crystal  symmetry  experiment  theory  remark  result
Bi1 Br6 Na1 Rb2  Fm-3m, #225  -  r2SCAN+rVV10  -  net spin moment 0.00 μ_B/atom
Ag2 Ga1 In1 Se4  I-4, #82  -  HSE06  -  formation energy from the elements -0.57 eV atom⁻¹
Zn2SeCl2  P-4m2  -  r2SCAN+rVV10, averaged at 300 K  -  ⟨mh*⟩ 0.80 m₀
Br1 Cl3 O3 Ta2  C2/m, #12  -  r²SCAN  -  electronic dielectric constant 3.82
Ca1 Cd2 Ni1  Cmcm, #63  -  r2SCAN, for the best-conducting or the mean polarisation  above a zero of ε1 at 2.98 eV that is too damped to count  energy of the first plasmon for the polarisation of highest conductivity or averaged over polarisations 9.16 eV
Ga1 Ge1 P1  Pmn21, #31  -  r²SCAN  -  crystal density 4.55 g/cm3; energy relative to the most stable decomposition products 34 meV per atom; cohesive energy (E_coh) 3.68 eV atom⁻¹
Ge1 La1 Pd1  Pnma, #62  -  r²SCAN  -  formation energy from the elements -0.97 eV atom⁻¹
Cs2 F6 Fe1 Rb1  Fm-3m, #225  -  a symmetry test for polarity (on r2SCAN+U's structure)  -  intrinsic coercive electric field Ec 0.0 MV/cm
Al1 In1 Pt1  P4/mmm, #123  -  r²SCAN  -  mean atomic volume 19.5 Å^3/atom
Cl1 Co1 S1  Pmmn, #59  -  r2SCAN+rVV10  -  mean atomic volume 17.6 Å^3/atom
Cl1 N1 O4 Si3  Cm, #8  -  r²SCAN  -  shear modulus of elasticity 54 GPa; Young's modulus E 138 GPa
Cl4 Te1  Fdd2, #43  -  r2SCAN+rVV10  -  computed lowest direct bandgap 2.85 eV
Ba1 F1 Ge2  P4/nmm, #129  -  PBEsol  -  net spin moment 0.00 μ_B/atom
F6 H1 N1  I-4m2, #119  -  rev-vdW-DF2  -  net spin moment 0.00 μ_B/atom
Bi1 F4 Tl1  P4/mmm, #123  -  r2SCAN+rVV10  -  formation energy from the elements -2.38 eV atom⁻¹
C2 Mg1 S1 Ti4  P-6m2, #187  -  r²SCAN  -  electron-phonon resistivity at 300 K 24.8 μΩ·cm
PbLuCuSe3  Cmcm  -  HSE06  -  computed energy band gap 1.89 eV
MgMo2O7  P21/c  volume = 15.68 Å³/atom (diffraction)  r²SCAN  -  mean atomic volume 15.8 Å^3/atom
NdPt4B  P6/mmm  -  r2SCAN+rVV10, from the Fermi surface  -  mean free-carrier plasma frequency ωpl 3.96 eV
Rb2 Te5  C2/m, #12  -  r2SCAN, of the electrons alone, at long wavelengths  -  optical birefringence 1.244; refractive index 3.438
Rh2UO6  P-31m  -  r2SCAN+rVV10  -  mean atomic volume 12.4 Å^3/atom
Ba2 Br2 O1  Ibam, #72  -  r²SCAN  -  mean atomic volume 31.8 Å^3/atom
Li3 Nb1 O4  Cmcm, #63  -  HSE06  -  computed lowest direct bandgap 4.45 eV
Ga3 Ge4 P3  Imm2, #44  -  r²SCAN  -  crystal density 4.62 g/cm3; energy relative to the most stable decomposition products 40 meV per atom; cohesive energy (E_coh) 3.69 eV atom⁻¹